First-principles data

1. TaNbC2 [#123]: DFT (PBEsol) formation enthalpy -0.66 eV per atom
2. AlB2P2As [P3m1], (11-20) surface, 5.0 Å film: SevenNet-l3i5 (machine-learned potential) surface energy per unit area 0.93 J/m2
3. (0001) corundum-type indium(III) oxide surface, d_slab = 7.3 Å: revPBE+D3(BJ) (remark: doubtful: it includes the strain energy of another functional's geometry) surface energy per unit area 1.47 J/m2
4. Al6P5N [#157], N_i⁰, vs. pure elements, 36 atoms/cell: SevenNet-0+D3(BJ) (machine-learned potential) E_form 0.30 eV
5. ZnS (zinc sulphide) [#44]: Stillinger-Weber (force field) cell volume per atom 19.8 Å³/atom [expt.: ZnS (P63mc): volume = 19.81 Å³/atom (diffraction)]
6. Ca3MgOF6 [#31]: DFT (LDA) effective mass of electrons 0.54 m₀
7. BN (boron nitride), Ge_N in a sheet, 1-in-16 replacement: TPSS total spin moment per cell 1 μB, maximum atom-resolved spin moment 0.362 μB
8. cubic indium(III) nitride: DFT (LDA) cell volume per atom 15.3 Å³/atom [expt.: InN (P63mc): volume = 15.39 Å³/atom (diffraction)]
9. wurtzite AlAs [P63mc], neutral As interstitial, 48-atom cell: PBE0 (remark: doubtful) computed largest spacing between adjacent energy levels near the Fermi level 1.488 eV [expt.: undoped AlAs (F-43m): band gap = 2.16 eV (approximate)]
10. (101) CaFe2P2 surface [#139], d_slab = 10.7 Å: DFT (PBE) (remark: doubtful) surface energy per unit area 1.70 J/m2
11. HfZrTiSe6, ultrathin sheet: DFT (PBE) (remark: doubtful) work function Φ 5.20 eV
12. WMo3Te8 [#25]: DFT (PBEsol) computed largest spacing between adjacent energy levels near the Fermi level 0.864 eV, computed HOMO-LUMO energy gap ΔEHL 0.864 eV
13. (100) PtPdGeSi surface [#31], d_slab = 3.6 Å: DFT (PBEsol) density of states within about 0.2 eV of the Fermi energy 0.614 states/eV per atom
14. (11-20) Li4MgHg2Ge surface [#160], d_slab = 11.4 Å: r²SCAN+SOC work function Φ 3.64 eV
15. NbPO5 [P4/nmm]: DFT (PBE) cell volume per atom 12.6 Å³/atom [expt.: NbPO5 (P4/n): volume = 11.97 Å³/atom (298 K, diffraction)]
16. Hf2TaS5Se [Cm], sheet, 1 layer: DFT (LDA) (remark: doubtful) work function Φ 5.38 eV